compound & symmetry & method & remark & result & experiment \\
\hline
beta-manganous sulfide & - & BLYP & - & maximum phonon frequency at Γ with the non-analytical term correction 304 cm⁻¹; long-wavelength LO phonon frequency ωLO 304 cm⁻¹ & - \\
Bi2Fe4O9 & #55 & revPBE+D3 & D3 may have made this false & a 7.935 Å; lattice parameter b 8.510 Å; lattice parameter c 6.022 Å & a = 7.975, b = 8.441, c = 6.004 Å (orthorhombic Pbam, 200 K, neutron powder diffraction, on the paper's own axes) \\
NdPt2 & #227 & B3LYP & - & E_f -1.22 eV per atom & formation enthalpy = -293.8 kJ/mol (powder, direct synthesis calorimetry) \\
Os & P63/mmc & BEEF-vdW & - & vL 5.75 km s⁻¹; vT 3.42 km s⁻¹; Debye characteristic temperature 464 K & longitudinal speed of sound = 5750 m/s (polycrystal, 293 K), transverse speed of sound = 3340 m/s (hcp), Debye temperature = 500 K (compiled low-temperature limit) \\
barium pentatitanate & #14 & hybrid DFT (HSE06) & - & ε∞ 4.89 & - \\
ordered Mg0.75Cd0.25 & #194 & r2SCAN0 & - & Debye characteristic temperature 316 K & Debye temperature = 290 K \\
ScOs2 & #194 & DFT (LDA) & - & a 5.133 Å; lattice parameter c 8.393 Å & a = 5.179, c = 8.484 Å (C14) \\
C14 ScFe2 & - & DFT-PBE & - & magnetic moment 0.88 μB per atom & net moment = 0.967 μB/atom (at 4.2 K, by magnetometry) \\
SrMn2As2 & P-3m1 & hybrid DFT (HSE06) & - & site-resolved spin magnetic moment of Mn 4.33 μ_B & ordered moment = 3.6 μB (trigonal CaAl2Si2-type, for Mn, neutron diffraction) \\
Nowotny–Juza lithium zinc phosphide & - & r2SCAN+D4 & - & E_f -0.65 eV per atom & - \\
strontium boride & #221 & DFT-PBE & - & a 4.196 Å & a = 4.2 Å (CaB6 type (D21)) \\
Mg3Sb2 & P-3m1 & MACE-MPA-0 (a learned potential that was trained on PBE), at its own relaxed structure and not DFT's & - & E_f -0.36 eV per atom & formation enthalpy = -71.74 kcal/mol (α, 298 K) \\
marcasite-type OsAs2 & - & HSEsol & - & E_f -0.42 eV per atom & - \\
hercynite (ferrous aluminate) & - & PBE0 & in its own antiferromagnetic order & magnetic moment 0.00 μB per atom & - \\
cubic calcium difluoride & - & AM05 & - & Γ-point TO mode frequency 235 cm⁻¹ & zone-centre TO phonon = 257 cm⁻¹ (fluorite) \\
barium zinc diphosphate & #2 & DFT-PBEsol & - & volume 13.0 Å³ per atom & volume = 13.01 Å³/atom (diffraction) \\
zinc-blende CdSe & F-43m & r2SCANh & - & elastic stiffness c33 64.6 GPa; elastic stiffness c44 22.9 GPa; elastic stiffness c66 22.9 GPa & - \\
Ba5Ta4O15 & P-3m1 & rev-vdW-DF2 & - & computed band gap 3.07 eV & optical gap = 3.97 eV (hexagonal layered perovskite, powder, 298 K, UV-vis diffuse reflectance) \\
PdSn2 & I41/acd & DFT-PBE & - & lattice parameter c 24.833 Å & a = 6.49, c = 24.39 Å (low-temperature, tI48) \\
alpha-iron tetraphosphide & #14 & DFT-PBEsol & - & computed smallest direct band-gap energy Eg,dir 0.94 eV & band gap = 0.32 eV (monoclinic, 300 K, thermal gap, twice the resistivity activation energy, resistivity vs temperature) \\
rock-salt barium monotelluride & #225 & r2SCAN+D3 & - & a 7.020 Å & a = 6.99 Å (rock-salt, 298 K) \\
1T-zirconium disulphide & - & r2SCAN+D4 & - & total (electronic + ionic) dielectric constant 30.0 & static permittivity = 34.5 (CdI2 type, in the basal plane, 298 K, infrared reflectance) \\
sulvanite Cu3VS4 & - & DFT (r2SCAN) & - & E_f -0.72 eV per atom & - \\
Ni2HfGa & #225 & RPBE & - & magnetic moment 0.00 μB per atom & - \\
rock-salt chromium(III) nitride & - & rev-vdW-DF2 & - & effective isotropic shear modulus μ 154 GPa; E_iso 386 GPa; effective isotropic Poisson ratio 0.255 & Young's modulus = 400 GPa (B1-NaCl); CrN (Fm-3m): Poisson's ratio = 0.22 (film) \\
monoclinic samarium(III) phosphate & - & PBE0 & - & total (electronic + ionic) dielectric constant 11.1 & static permittivity = 11.1 (ceramic, microwave frequency) \\
lithium orthomolybdate & #148 & DFT (r2SCAN) & - & crystal cohesive energy 5.20 eV per atom & - \\
B2 nickel monoaluminide & - & optB88-vdW & - & elastic stiffness c33 206 GPa; elastic stiffness c44 110 GPa; elastic stiffness c66 110 GPa & C44 = 112.1 GPa (single crystal) \\
CoPS3 & C2/m & DFT-PBEsol & - & a 5.749 Å; lattice parameter b 9.934 Å; lattice parameter c 6.404 Å; lattice parameter β 107.13 ° & a = 5.844, b = 10.127, c = 6.562 Å (monoclinic C2/m, diffraction, on the paper's own axes) \\
stage-1 rubidium graphite & - & RPBE & - & volume 14.3 Å³ per atom & - \\
Zn4Si2O7(OH)2·H2O & #44 & DFT (r2SCAN) & - & E_f -1.88 eV per atom & formation enthalpy = -3865 kJ/mol for Zn4Si2H4O10 (298.15 K, melt solution calorimetry) \\
tetragonal TlInSe2 & I4/mcm & revTPSS & - & a 8.043 Å; lattice parameter c 6.850 Å & a = 8.064, c = 6.833 Å (diffraction) \\